First-principles data

compound & symmetry & method & theoretical bandgap [eV] & measured \\
\hline
Zn2Pd3O8 & C2/m & r2SCAN+U & 1.25 & - \\
Al$_6$Ca$_{10}$Ge$_9$ & R$\bar{3}$m & HSE06 & 0.24 & - \\
K2BaSnTe4 & I-42m & HSE06 & 1.57 & - \\
SnSb$_2$Te$_4$ & R$\bar{3}$m & rev-vdW-DF2 & 0.07 & - \\
Al$_2$Sr$_3$N$_4$ & Pnna & HSE06 & 3.05 & - \\
Pt$_3$YGe & P4mm & r2SCAN+rVV10 & 0.00 & - \\
tungsten sulfoselenide & P$\bar{3}$m1 & HSE06 & 1.39 & WSeS (P3m1): optical gap = 1.84 eV (film, 1 layer, photoluminescence band centre) \\
Mg2GeSiN4 & I-42m & HSE06 & 3.55 & - \\
CdMg$_2$O$_3$ & Immm & HSE06 & 3.32 & - \\
Al$_3$ScN$_4$ & Amm2 & an optimally tuned hybrid & 4.59 & - \\
YNa$_3$Si$_6$O$_{15}$ & C2/m & HSE06 & 6.51 & - \\
Sn$_3$Mn$_2$O$_8$ & C2/m & r2SCAN+U & 1.19 & - \\